{"formula": "NaLiCaI4", "sg": "P4122", "xc": "r2SCAN meta-GGA", "volume per atom [Å³ per atom]": 37.4}
{"formula": "Zn2Ti3O8", "sg": "P-1", "xc": "r2SCAN meta-GGA", "mass density [g/cm^3]": 5.00, "energy above the lowest-energy combination of other phases [meV/atom]": 45, "E_coh per atom [eV atom⁻¹]": 5.83, "experimental value": "ZnTi1.5O4 (alloy, spinel, Fd-3m): density 4.52 g/cm³ (X-ray density)"}
{"formula": "Li2MgSiS4", "sg": "Pmn21", "xc": "r2SCAN meta-GGA", "formation energy from the elements [eV atom⁻¹]": -1.34}
{"formula": "Ca2WTeO8", "sg": "Pnc2", "xc": "r2SCAN meta-GGA", "volume per atom [Å³ per atom]": 13.7}
{"formula": "K₂Mg₂Te₃", "sg": "No. 67", "xc": "r2SCAN meta-GGA", "mass density [g/cm^3]": 3.21, "energy above the lowest-energy combination of other phases [meV/atom]": 82, "E_coh per atom [eV atom⁻¹]": 2.82}
{"formula": "InTh2N3", "sg": "P3m1", "xc": "HSE06 hybrid DFT", "computed min. direct gap [eV]": 1.74, "bandgap calculated with spin–orbit coupling (SOC) [eV]": 1.28}
{"formula": "Sc3Hf4TaN8", "sg": "R-3m", "case": "(01-12) surface", "xc": "the study of adsorption in HSE06 (starting from r2SCAN's structures)", "remark": "on one of two sides that nearly tie", "DFT-HSE06 adsorption energy of atomic hydrogen [eV]": -0.62, "E_ads(H) − E_ads(N) (HSE06) [eV]": -0.42}
{"formula": "NaBa₂SrCaB₃N₆", "sg": "No. 12", "case": "site: Sr", "xc": "PBEsol ΔSCF, scaled to measurement", "estimated lowest 4f→5d absorption energy of Ce³⁺ [eV]": 2.68}
{"formula": "InAs3O9", "sg": "R-3m", "case": "(11-23) surface", "xc": "r2SCAN+rVV10", "surface energy per unit area [J/m2]": 1.08}
{"formula": "RhZnAl", "sg": "No. 107", "xc": "DFT (PBEsol)", "volume per atom [Å³ per atom]": 13.5}
{"formula": "Hf₁₀Ta₂Be₄HgSi₈Te₄", "sg": "No. 65", "xc": "r2SCAN+rVV10", "elastic shear modulus [GPa]": 43, "Young's modulus E [GPa]": 101}
{"formula": "InSbO₄ (indium antimonate)", "sg": "No. 109", "xc": "r2SCAN meta-GGA", "magnetic moment [μB/atom]": 0.00}